Computed values

PBEsol predicts that cubic MoO6Pb2Ti (No. 225) (remark: doubtful) has a net magnetic moment μ of 0.0 μ_B/atom. vdW-DF-cx predicts that La2MnAlO6 (P4/mmm) (at 8 GPa) (remark: doubtful) has a net magnetic moment μ of 0.3 μ_B/atom. AM05 gives orthorhombic AgNiRu (No. 42) a net magnetic moment μ of 0.3 μ_B/atom. WC predicts that tetragonal CoIn2Ni (No. 123) has a net magnetic moment μ of 0.1 μ_B/atom. BLYP gives tetragonal CdFeO4Sr2 (No. 139) (-1.6% biaxial strain in the (100) plane) a net magnetic moment μ of 0.4 μ_B/atom. PW91 predicts that PtFe (Pm-3m) (remark: not the ground state) has a net magnetic moment μ of 1.7 μ_B/atom. As measured, PtFe (L1_0, P4/mmm) has a saturation moment per atom of 1.7 μB (approximate value, magnetometry). r²SCAN predicts that Co3ZnN (Pm-3m) (spins ferromagnetic) has a net magnetic moment μ of 0.7 μ_B/atom. PBE predicts that Mg3Mn20P6 (Fm-3m) has a net magnetic moment μ of 0.9 μ_B/atom. AM05 gives tetragonal Ni3Pd (No. 123) (-2.4% uniaxial strain along [110]) a net magnetic moment μ of 0.6 μ_B/atom. In experiments on unstrained Ni0.75Pd0.25 (alloy, Fm-3m), the saturation moment per atom is 0.59 μB. PBEsol gives orthorhombic Cl3CoNa (No. 63) (+0.8% biaxial strain in the (001) plane) a net magnetic moment μ of 0.6 μ_B/atom. WC gives orthorhombic Fe2GaO4 (No. 74) (+0.5% biaxial strain in the (100) plane) a net magnetic moment μ of 0.1 μ_B/atom. In experiments on unstrained Fe2GaO4 (spinel, Fd-3m), the saturation moment per atom is 0.679 μB (quenched). r²SCAN gives antiperovskite CGaMn3 (spins ferromagnetic) a net magnetic moment μ of 1.6 μ_B/atom. Experimentally, CGaMn3 (Pm-3m) has a saturation moment per atom of 0.6622 μB (powder, in a saturating field, 4.2 K, high-field magnetisation).